First-principles data

| formula | symmetry | system | theory | remark | volume [Å³/atom] | experiment |
|---|---|---|---|---|---|---|
| low-pressure Mg3BN3 | - | (0001) plane strained biaxially by -1% | PBEsol | - | 12.2 | unstrained Mg3BN3 (P63/mmc): volume 12.46 Å³/atom (diffraction) |
| Zn2SrO3 | Immm | - | vdW-DF2 | - | 13.4 | - |
| InGaAsP | P-4m2 | +0.75% uniaxial strain along [001] | HSE06 | - | 24.3 | - |
| Sc2CH2 | P-3m1 | - | HSE06 | - | 10.7 | - |
| SrMgTaPt2 | I-4m2 | - | optB86b-vdW | - | 21.5 | - |
| Ba2N2F | C2/c | (001) plane strained biaxially by -1% | r2SCAN | - | 19.6 | - |
| Be2SeTe | I-42d | - | vdW-DF-cx | - | 19.7 | - |
| ZnAgPO4 | I-4 | - | PBEsol+U | - | 13.5 | ZnAgPO4 (P21/c): volume 14.08 Å³/atom (296 K, diffraction) |
| InTi3 | P4/mmm | - | HSE12s | - | 18.0 | - |
| GaRh2Hf | I4/mmm | - | HISS | - | 15.1 | - |
| Mg3N2 | R-3c | -1% uniaxial strain along [0001] | PET-MAD-S 1.6+D3(BJ) (machine-learned potential) | - | 11.7 | - |
| AlSc5YN7 | R3m | under uniaxial strain of -3% in the [1-100] direction | r²SCAN+D3(BJ) | - | 11.1 | - |
| BaSr2Sb2 | P-3m1 | - | HSE06 | doubtful: two programs disagree under PBEsol | 42.8 | - |
| Al3CuAgPt | Pmm2 | - | r²SCAN+SOC | - | 17.1 | - |
| RhMo2Nb2Ta | I4mm | - | PBEsol | - | 16.1 | - |
| SrRhGa | P4/nmm | - | MACE-MPA-0 (machine-learned potential) | - | 24.7 | - |
| orthorhombic CuSrO2 | - | - | vdW-DF-cx | - | 14.3 | - |
| In5GaAsPSb4 | Cm | -0.5% uniaxial strain along [100] | r2SCAN | - | 31.2 | - |
| t-HfO2 | - | (100) plane strained biaxially by +1.2% | PET-MAD-S 1.6+D3(BJ) (machine-learned potential) | - | 11.2 | unstrained HfO2 (P21/c): volume 11.53 Å³/atom (diffraction) |
| LaSF | P6_3/mmc | - | PBEsol | - | 18.9 | LaSF (P4/nmm): volume 19.09 Å³/atom (diffraction) |
| Nb3VMo4 | P4/mmm | - | r2SCAN | - | 16.1 | - |
| GaAs | Cmc2_1 | - | PBEsol | - | 22.6 | GaAs (F-43m): volume 22.59 Å³/atom (diffraction) |
| AlLiS2 | R-3m | - | vdW-DF2 | - | 20.6 | - |
| PtMoTiHf | P4mm | - | HSE06 | - | 16.8 | - |
| RhAs2 | P2_1/c | - | LDA | - | 16.9 | - |
| ZnMgSeTe | R3m | (0001) plane strained biaxially by -0.8% | SevenNet-l3i5 (machine-learned potential) | - | 28.2 | - |
| CsC | P-62m | - | r²SCAN+D4 | - | 31.6 | - |
| Sn8CdZn3 | Pm-3m | - | HISS | - | 25.8 | - |
| Rb2ZnMgF6 | Fm-3m | - | PBEsol | - | 13.6 | - |
| SnNiIn | P4_2/mmc | - | PBEsol | - | 19.5 | - |
| sinoite (Si2N2O) | - | (100) plane strained biaxially by -1.6% | r2SCAN | - | 11.6 | unstrained Si2N2O (Cmc21): volume 11.70 Å³/atom (diffraction) |
| AgCu3 | Cmmm | - | rSCAN | - | 13.0 | - |